Computed values

At the hybrid DFT (HSE06) level, K2TiBr6 (Fm-3m) shows a computed bandgap of 2.5 eV.

According to DFT (r2SCAN), In₂MgS₄ (No. 121) has a magnetic moment per atom of 0.0 Bohr magnetons per atom.

Experimentally, CuGaS2 (I-42d) has a density of 4.35 g/cm³ (chalcopyrite). According to DFT (r2SCAN), chalcopyrite CuGaS2 (I-42d) has a mass density of 4.41 g/cm³, a formation energy with respect to competing phases of -68 meV per atom and a cohesive energy E_c of 3.87 eV atom⁻¹.

Experimentally, BiRh (P63/mmc) has a volume of 20.55 Å³/atom (diffraction). At the DFT (r2SCAN) level, BiRh (No. 62) shows a volume of 21 A^3/atom.

According to DFT (r2SCAN), ZnAg₂I₄ (No. 121) has a high-frequency dielectric constant ε_∞ (r2SCAN) of 4.28.

At the DFT (r2SCAN) level, NbMg₂N₃ (No. 36) shows a formation energy of -1.2 eV atom⁻¹.

At the r2SCAN+rVV10 level, α-NaFeO2-type BiKSe₂ shows a mass density of 5.62 g/cm³, a formation energy with respect to competing phases of -66 meV per atom and a cohesive energy E_c of 3.15 eV atom⁻¹.

Measurements on AgGaSe2 (I-42d) find a band gap of 1.8 eV (chalcopyrite, 298 K, direct). According to hybrid DFT (HSE06), chalcopyrite AgGaSe2 (I-42d) has a computed smallest direct band-gap energy E_g,dir of 1.40 eV.

At the DD-RSH-CAM with spin-orbit coupling level, defect stannite Ga₂ZnSe₄ shows a computed DD-RSH-CAM E_g(min. direct) − E_g(fundamental) of 0.00 eV.

According to DFT (r2SCAN), Rh₅LaSi₂ (No. 71) has a magnetic moment per atom of 0.0 Bohr magnetons per atom.

According to hybrid DFT (HSE06), Ag₂SiS₃ (No. 36) has a computed bandgap of 2.4 eV.

At the r2SCAN+rVV10 level, TiNa₂Cl₆ (No. 225) shows a volume of 24 A^3/atom.